First-principles data

Crystal & Symmetry & Case & experiment & Method & Remark & Result \\
\hline
CeN & Fm-3m & - & - & r2SCAN0 & - & spin contribution to the Ce magnetic moment 0.95 μB \\
Heusler Co$_{2}$TiSn & - & - & volume 13.91 Å³/atom (diffraction) & HSE06+D3 & - & mean atomic volume 13.4 Å3/atom \\
chalcopyrite zinc germanium phosphide & No. 122 & - & - & r2SCAN0 & - & isotropic modulus of rigidity 57.7 GPa; E$_{iso}$ 142 GPa; isotropic transverse contraction ratio 0.235; C11 143 GPa; C12 60.4 GPa; C13 64.0 GPa \\
Cs2ZnSn3Se8 & P212121 & - & volume 32.44 Å³/atom (293 K, diffraction) & optB86b-vdW & - & mean atomic volume 32.3 Å3/atom \\
antifluorite potassium sulfide & - & geometry: r2SCAN-rVV10 & - & B3LYP & - & calculated band gap E$_{g}$ 3.72 eV \\
lithium magnesium phosphate & No. 62 & - & static permittivity 6.4 (ceramic, microwave, sintered at 950 C for 2 h) & r2SCAN & - & static dielectric constant ε$_{0}$ 7.1 \\
Ba$_{4}$B$_{11}$O$_{20}$F & No. 36 & - & volume 12.04 Å³/atom (296 K, diffraction) & AM05 & - & mean atomic volume 12.3 Å3/atom \\
holmium orthoferrite & No. 62 & - & saturation moment per atom 0.0082 μB (orthoferrite, in a saturating field, weak ferromagnetic moment of canted antiferromagnet) & r2SCAN+U & in its own antiferromagnetic order; 4f moments left out & net magnetic moment μ 0.00 μB per atom \\
sodium borohydride & No. 137 & - & - & HSE06 & - & mean atomic volume 9.2 Å3/atom \\
wolframite-type magnesium tungstate & - & - & volume 10.98 Å³/atom (diffraction) & r2SCAN0 & - & mean atomic volume 10.7 Å3/atom \\
KEuGeS4 & P21 & - & - & PBE & - & spin contribution to the Eu magnetic moment 6.37 μB \\
SrIn$_{2}$As$_{2}$ & No. 194 & - & - & optB88-vdW & - & isotropic modulus of rigidity 28.4 GPa; E$_{iso}$ 70.5 GPa; isotropic transverse contraction ratio 0.242; C11 85.5 GPa; C12 25.1 GPa; C13 26.3 GPa \\
rock-salt europium telluride & No. 225 & - & zone-centre TO phonon 111.7 cm⁻¹ (2 K, IR measurements) & r2SCAN & - & TO(Γ) frequency 110 1/cm \\
orthorhombic silicon diselenide & No. 72 & - & volume 28.28 Å³/atom (diffraction) & HSE06 & - & mean atomic volume 37.0 Å3/atom \\
monoclinic lithium metaborate & - & - & a = 5.853, b = 4.346 Å (monoclinic, infinite BO2 chains, single crystal, P2_1/c setting, single-crystal XRD, on the paper's own axes) & rVV10 & - & unit cell dimension a 5.853 angstrom; lattice constant b 4.396 angstrom; c lattice constant 6.400 angstrom; angle between the a and c axes 115.15 ° \\
alpha-tellurium dioxide & No. 92 & - & volume 14.70 Å³/atom (diffraction) & revPBE & - & mean atomic volume 17.3 Å3/atom \\
magnesite (magnesium carbonate) & No. 167 & - & static permittivity 6.61 (powder, coaxial line at 900 MHz) & HSEsol & - & static dielectric constant ε$_{0}$ 6.5 \\
cubic BaF2 & Fm-3m & - & shear modulus 25 GPa (cubic, polycrystal, 293 K), Young's modulus 66.8 GPa (298 K, Hill average of single-crystal elastic constants), Poisson's ratio 0.31 (cubic, 293 K, polycrystal average from single-crystal data), C11 89.1 GPa (300 K), C12 40.3 GPa (fluorite, single crystal) & r2SCAN+rVV10 & - & isotropic modulus of rigidity 25.8 GPa; E$_{iso}$ 68.1 GPa; isotropic transverse contraction ratio 0.323; C11 96.7 GPa; C12 47.9 GPa; C13 47.9 GPa \\
HfPtSn & F-43m & - & a = 6.31 Å (diffraction) & r2SCAN0 & - & unit cell dimension a 6.317 angstrom \\
indium hydroxide & No. 148 & - & - & BEEF-vdW & - & mean atomic volume 9.7 Å3/atom \\
CrF2 & P21/c & - & - & PBE0 & in its own antiferromagnetic order & net magnetic moment μ 0.00 μB per atom \\
Sb5O7I & P21/c & on the r2SCAN+rVV10 structure & optical gap 3.3 eV (2MC, single crystal, 298 K, optical absorption edge) & G0W0 from r2SCAN, plus r2SCAN's shift by spin-orbit coupling & - & calculated band gap E$_{g}$ 4.08 eV \\
LuNi & Pnma & - & - & PBEsol & - & unit cell dimension a 6.828 angstrom; lattice constant b 4.012 angstrom; c lattice constant 5.259 angstrom \\
B2 YIr & No. 221 & - & formation enthalpy -132 kJ/mol (powder, direct synthesis calorimetry at 1473 K) & r2SCAN0 & - & ΔH$_{f}$ -1.00 eV per atom \\